DFT results

H3PO4 (P2_1/c, No. 14); PET-MAD (a learned potential that was trained on r2SCAN), at its own relaxed structure and not DFT's; volume per atom 10 Å³ per atom [experimental value: volume 10.02 Å³/atom (diffraction)]
bismuthinite (Bi2S3) (Pnma, No. 62); B3LYP; volume per atom 30 Å³ per atom [experimental value: volume 24.91 Å³/atom (diffraction)]
InLi (Fd-3m, No. 227); LDA; volume per atom 19 Å³ per atom [experimental value: volume 19.53 Å³/atom (diffraction)]
L21 GaVCo2; vdW-DF2; volume per atom 13 Å³ per atom [experimental value: volume 12.08 Å³/atom (diffraction)]
cubic Laves phase Ru2La; AM05; volume per atom 18 Å³ per atom [experimental value: volume 19.49 Å³/atom (diffraction)]
ScAu2 (I4/mmm); HSE06+D3; volume per atom 17 Å³ per atom
Sc2Cu2Sr3O5S2 (I4/mmm, No. 139); revTPSS; volume per atom 15 Å³ per atom [experimental value: volume 15.42 Å³/atom (diffraction)]
NiYSi3 (Cmmm, No. 65); vdW-DF3-opt2; volume per atom 16 Å³ per atom [experimental value: NiYSi3 (Amm2): volume 16.59 Å³/atom (diffraction)]
η-Sn4Au (Ccce, No. 68); optB86b-vdW; volume per atom 26 Å³ per atom [experimental value: Sn4Au (Aea2): volume 24.84 Å³/atom (diffraction)]
alpha-MnS; r2SCAN, at 300 K with vibrations; volume per atom 18 Å³ per atom [experimental value: volume 17.82 Å³/atom (diffraction)]
In3Tm (Pm-3m, No. 221); vdW-DF-cx; volume per atom 23 Å³ per atom [experimental value: volume 23.53 Å³/atom (diffraction)]
CdP4 (P2_1/c, No. 14); GGA-PBEsol; volume per atom 20 Å³ per atom [experimental value: volume 20.67 Å³/atom (diffraction)]
MnSn2 (I4/mcm); PET-OMat (a learned potential that was trained on PBE), at its own relaxed structure and not DFT's; volume per atom 19 Å³ per atom [experimental value: volume 20.13 Å³/atom (diffraction)]
otavite (CdCO3); optB88-vdW; volume per atom 12 Å³ per atom [experimental value: volume 11.39 Å³/atom (diffraction)]
VAlTe2O8 (P2_1/c, No. 14); optB86b-vdW; volume per atom 13 Å³ per atom [experimental value: volume 13.05 Å³/atom (298 K, diffraction)]
Ca5B3O9F (Cm, No. 8); LAK; volume per atom 13 Å³ per atom [experimental value: volume 12.59 Å³/atom (diffraction)]
PdSc (Pm-3m, No. 221); r²SCAN; volume per atom 18 Å³ per atom [experimental value: volume 17.69 Å³/atom (diffraction)]
beta-Ge3N4 (P63/m); revPBE; volume per atom 13 Å³ per atom
spinel Co3O4; vdW-DF-cx; volume per atom 9 Å³ per atom [experimental value: volume 9.43 Å³/atom (301 K, diffraction)]
α-Zr (P63/mmc); rev-vdW-DF2; volume per atom 23 Å³ per atom [experimental value: volume 23.28 Å³/atom (diffraction)]
InCdCsTe3 (C2/c, No. 15); rVV10; volume per atom 42 Å³ per atom [experimental value: volume 39.58 Å³/atom (293 K, diffraction)]
ReB4 (P6_3/mmc, No. 194); B3LYP; volume per atom 8 Å³ per atom
In2Li2GeSe6 (Cc, No. 9); r2SCAN+D4; volume per atom 26 Å³ per atom [experimental value: volume 25.68 Å³/atom (296 K, diffraction)]
AgTaO3 (R3c); GGA-PBEsol; volume per atom 12 Å³ per atom [experimental value: volume 12.10 Å³/atom (diffraction)]
ZrS3 (P21/m); GGA-PBE; volume per atom 23 Å³ per atom
Tl2Hg3S4 (C2/c); r2SCANh; volume per atom 27 Å³ per atom [experimental value: volume 25.07 Å³/atom (293 K, diffraction)]
lorandite (TlAsS2); vdW-DF3-opt2; volume per atom 26 Å³ per atom [experimental value: volume 25.61 Å³/atom (diffraction)]
hexagonal perovskite MgBa3Sb2O9; r2SCAN+rVV10; volume per atom 14 Å³ per atom [experimental value: volume 14.21 Å³/atom (diffraction)]
α-GeSe (Pnma, No. 62); vdW-DF-cx; volume per atom 22 Å³ per atom [experimental value: volume 22.57 Å³/atom (diffraction)]
barite-type KClO4; RPBE; volume per atom 19 Å³ per atom [experimental value: volume 14.80 Å³/atom (120 K, diffraction)]
orthorhombic Ni2Si; PET-OMat (a learned potential that was trained on PBE), at its own relaxed structure and not DFT's; volume per atom 11 Å³ per atom [experimental value: volume 10.92 Å³/atom (diffraction)]
MoI2 (Cmce, No. 64); BLYP (remark: it relaxed far from the starting structure); volume per atom 47 Å³ per atom [experimental value: volume 34.64 Å³/atom (diffraction)]